trigonal RbLiZnF6 (space group P312, no. 149)
functional: vdW-DF-C09
N(E) within ~0.2 eV of E_F: 1.434 states/eV per atom
shear modulus (VRH average): 5.24 GPa
Young's modulus (Voigt–Reuss–Hill average): 14.79 GPa
c11: 36.07 GPa
c12: 28.81 GPa
c13: 22.48 GPa

triclinic KYIn2I3Cl3 (space group P1, no. 1)
functional: r2SCAN+rVV10
remark: doubtful
average electron effective mass: 0.67 m0

orthorhombic RbHS (space group Cmcm, no. 63), at 6 GPa
functional: PBEsol
calculated minimum vertical band gap: 2.878 eV

LaVO4 (space group I41/a)
functional: r2SCAN
calculated energy band gap: 3.48 eV
expt.: LaVO4 (monoclinic monazite, P21/c): band gap 3.4 eV (powder, 300 K, diffuse reflectance)